SnCu6Si2S9 in No. 9; the study of doping limits (r²SCAN, against HSE06's band edges); n-type doping limit below the conduction band minimum 0.47 eV
Pd5Tl3 in Pmma; r²SCAN; bulk modulus B_0 117 GPa
GdNbO4 (gadolinium niobate) in No. 141; r²SCAN; largest atom-resolved magnetic moment 6.88 μB; net magnetization 0.00 T; energy of the lowest non-ferromagnetic order relative to the ferromagnetic state -1 meV per magnetic atom
α-yttrium disilicate in No. 2; PBEsol; atomic volume 12.1 Å^3/atom [lab value: volume 11.89 Å³/atom (diffraction)]
Mo3Ti6CsC6O6 in No. 189; r²SCAN; total magnetic moment per atom 0.00 Bohr magnetons per atom
Ca6Mg20In3 in R-3m; r²SCAN; bulk modulus B_0 35 GPa
Sr2AgAsTe in P63/mmc, (11-28) surface; r²SCAN+rVV10; ionization potential 3.84 eV
ZrSe in I41md; r²SCAN; shear modulus μ 79 GPa; Young's modulus of elasticity 195 GPa
Ti3Cu2La2O10(010) in No. 64; r²SCAN; ionization potential 5.34 eV
BeCuP in No. 129; r²SCAN; crystal density 4.60 g/cm³; E_hull (compound itself excluded from the hull) 15 meV per atom; atomisation energy per atom 3.92 eV/atom
Ba3Y2O6 in Cmce; r²SCAN; atomic volume 18.8 Å^3/atom
Ta2Co2GaSb in Pmc21, (111) surface; r²SCAN+rVV10; surface energy σ 1.90 J m-2
Y3Co7Au2 in Pmma; r²SCAN; ΔH_f -0.32 eV/atom
PtGe4 in No. 68; r²SCAN; atomic volume 17.8 Å^3/atom
Ir4TaGe in No. 65; r²SCAN; total magnetic moment per atom 0.00 Bohr magnetons per atom
Si3N4 (silicon nitride) in No. 12; r²SCAN; shear modulus μ 97 GPa; Young's modulus of elasticity 241 GPa [lab value: Si3N4 (phase not stated): shear modulus 120 GPa (ceramic, hot-pressed, porosity below 0.1%); Si3N4 (β, P63/m): Young's modulus 304 GPa (ceramic, sintered)]